Crystal  Symmetry  Case  Method  Remark  top zone-centre optical mode [cm⁻¹]  expt.
HfZrGeO6  P3m1, No. 156  -  SevenNet-0 (machine-learned potential)  without LO-TO splitting  591  -
thorium diantimonide  P4/nmm, No. 129  -  PET-OMat-S (machine-learned potential)  without LO-TO splitting  134  -
Ga3AsSb2  I-4m2, No. 119  -  r²SCAN  without LO-TO splitting  244  -
InAlPSb  R3m, No. 160  (0001) in-plane biaxial strain of -1%  DFT-LDA  without LO-TO splitting  420  -
SrAl2TiO6  R32  -  MACE-MPA-0+D3(BJ) (machine-learned potential)  without LO-TO splitting  819  -
BaSnZr2O6  Amm2, No. 38  -  GGA-PBEsol  without LO-TO splitting  717  -
h-magnesium monoxide  -  -  GGA-PBEsol  without LO-TO splitting  538  MgO (rocksalt, Fm-3m): highest zone-centre phonon = 396.5 cm⁻¹ (single crystal, 295 K, infrared reflectance)
FeCoB2  Imma  -  PET-OMat-S (machine-learned potential)  without LO-TO splitting  736  -
TaSiC2  P3m1  -  PET-OMat-S (machine-learned potential)  without LO-TO splitting  794  -
SnSi3  P3m1, No. 156  +3.6% [1-100] uniaxial strain, lateral dimensions fixed  GGA-PBEsol  without LO-TO splitting  445  -
Zn3PAs  Cmme, No. 67  -  PET-MAD-S 1.6 (machine-learned potential)  without LO-TO splitting  303  -
diamond cubic elemental silicon  -  -  DFT-LDA  without LO-TO splitting  513  highest zone-centre phonon = 523 cm⁻¹ (298 K, Raman scattering)